Simulation summary

* HfSi2O6 [Cm]: MACE-MPA-0 (machine-learned potential) ΔEf -2.89 eV atom⁻¹
* BaS2 [Immm]: AM05 (remark: without LO-TO splitting) maximum zone-center phonon frequency (no LO-TO splitting) 479 cm-1 [measured: BaS2 (C2/c): highest zone-centre phonon 474 cm⁻¹ (nanostructure, Raman)]
* Hf2ZrLiN [P4/mmm]: PET-OMat-S (machine-learned potential) arithmetic mean of the Voigt and Reuss shear moduli 63.30 GPa, Young's modulus E in the Hill approximation 162.8 GPa, elastic tensor component C11 233.4 GPa, elastic tensor component C12 80.83 GPa, elastic tensor component C13 71.85 GPa, elastic tensor component C33 223.1 GPa
* YB2C2 [I4/mcm]: r²SCAN K0 183 GPa [measured: YB2C2 (P4/mbm): bulk modulus 116 GPa (polycrystal)]
* AgAcPb2Se4 [I4/mmm]: GGA-PBEsol elastic tensor component C13 23.61 GPa, elastic tensor component C33 107.9 GPa, elastic tensor component C44 11.40 GPa, Hill-averaged Poisson ratio 0.324, polycrystalline longitudinal sound velocity 3.284 km s⁻¹, transverse elastic wave velocity in the polycrystal 1.676 km s⁻¹
* BSe [Fmm2]: vdW-DF3-opt2 (remark: doubtful: it includes the strain energy of another functional's geometry) ΔE relative to R-3m 18.74 meV atom⁻¹
* LaCu2Pt3 [Cmmm]: GGA-PBEsol polycrystalline longitudinal sound velocity 4.227 km s⁻¹, transverse elastic wave velocity in the polycrystal 2.101 km s⁻¹, Debye temperature (elastic) 273.2 K
* NbNiCuAl [P63mc]: r²SCAN density of electronic states g(E) within roughly 0.2 eV on either side of the Fermi level 0.482 states/eV per atom
* Li2HgSiS2Se2 [C2]: SCAN calculated energy band gap 1.80 eV
* Mg2ZrO4 [Pbam]: TASK calculated energy band gap 5.10 eV
* 2H-WTe2, +1% strain applied along the [0001] axis: r²SCAN+rVV10 lattice parameter a 3.543 angstrom, c 14.38 angstrom, calculated density 9.324 g/cc, average nearest-neighbor distance 2.727 angstrom, minimum first-shell coordination distance d_min of Te 2.727 angstrom, longest Te–X distance (X = first-shell neighbor) 2.727 angstrom [measured: unstrained WTe2 (orthorhombic, Pmn21): density 9.43 g/cm³ (298 K)]
* Ca2H3Cl [P-3m1]: r²SCAN+D3(BJ) maximum zone-centre phonon frequency ω_max of the modelled cell 1193 cm-1
* Be2CdZn2Se5 [R3m]: r²SCAN lattice parameter a 3.916 angstrom, c 48.77 angstrom, calculated density 5.046 g/cc, average nearest-neighbor distance 2.341 angstrom
* CuCN [R3m]: r²SCAN+D3(BJ) (remark: doubtful: it relaxed to a cell whose proportions differ from the given one's by over 8%; without LO-TO splitting) maximum zone-center phonon frequency (no LO-TO splitting) 2203 cm-1
* BaPbTe2 [R3m]: GLLB-SC orientationally averaged effective hole mass (harmonic average) 1.234 m_0
* Al4NP2As [P-4m2]: HSE06 K0 102 GPa
* HfZr3O8 [C222]: GGA-PBEsol arithmetic mean of the Voigt and Reuss shear moduli 40.00 GPa, Young's modulus E in the Hill approximation 111.9 GPa, Hill-averaged Poisson ratio 0.399, polycrystalline longitudinal sound velocity 6.476 km s⁻¹, transverse elastic wave velocity in the polycrystal 2.653 km s⁻¹
* SrRhZnAl2 [I4mm]: r²SCAN calculated density 5.151 g/cc, average nearest-neighbor distance 2.646 angstrom, lattice parameter a 4.221 angstrom, c 11.21 angstrom, average distance from the Rh site to its 5 nearest neighbors 2.501 angstrom
* TiSiO4 [I41md]: GGA-PBEsol ΔEf -2.87 eV atom⁻¹
* Sr4CdHgAs4 [Cm], (001) biaxial strain, ε = +1%: PET-OMat-S (machine-learned potential) (remark: without LO-TO splitting) maximum zone-center phonon frequency (no LO-TO splitting) 161 cm-1
* Sc3In3BN7 [R3m]: MGGAC (remark: doubtful) orientationally averaged effective hole mass (harmonic average) 1.625 m_0
* ZnMoO4 [P21/c]: HISS calculated direct gap Eg,dir 6.825 eV [measured: ZnMoO4 (P2/c): optical gap 3.17 eV (at an unstated temperature, by optical absorption, on a powder of microcrystals)]
* Ca8SnGeP2 [I4/mmm], at 3 GPa: PET-OMat-S (machine-learned potential) mean atomic volume 28.0 Å3/atom
* Co2Si [P63/mmc]: PET-OMat-S (machine-learned potential) lowest q = 0 optical phonon frequency ν_opt (minus sign if imaginary) -32.96 cm-1
* HfZrSi [P63/mmc]: r²SCAN phonon-limited basal-plane resistivity at 300 K 60.63 μΩ-cm, phonon contribution to the c-axis resistivity at 300 K 17.95 μΩ-cm, electron-phonon coupling constant λ 0.198, average distance an electron travels between collisions at 300 K 10.48 nm
* Pd2NiSi6 [P-3m1]: GGA-PBEsol K0 146 GPa
* LiSnP [P3m1]: vdW-DF-C09 arithmetic mean of the Voigt and Reuss shear moduli 13.90 GPa, Young's modulus E in the Hill approximation 36.02 GPa, elastic tensor component C11 83.91 GPa, elastic tensor component C12 26.96 GPa, elastic tensor component C13 12.62 GPa, elastic tensor component C33 30.10 GPa
* TiCo5 [Cmmm]: LDA (VWN) total magnetic moment per atom 0.88 μB/atom
* GeS2 [Fdd2], -1.6% uniaxial strain along [010]: HSE06 calculated direct gap Eg,dir 3.554 eV, total energy per atom referenced to zero strain 1.269 meV atom⁻¹, σ_uniaxial (tensile > 0) -0.871 GPa
* RbLiCl2 [P4/nmm], +2.4% strain applied along the [001] axis: r²SCAN+D3(BJ) (remark: without LO-TO splitting) maximum zone-center phonon frequency (no LO-TO splitting) 389 cm-1
* ZrNi5 [Cmmm], +1.6% strain applied along the [010] axis: GGA-PBEsol mean atomic volume 11.9 Å3/atom
* Cs2BiOF5 [I4mm], lattice parameters set to Cs2SbOF5 values: GGA-PBEsol lowest q = 0 optical phonon frequency ν_opt (minus sign if imaginary) 28.60 cm-1, ε∞ (isotropic average) 2.392, directionally averaged long-wavelength refractive index 1.547, ne − no 0.033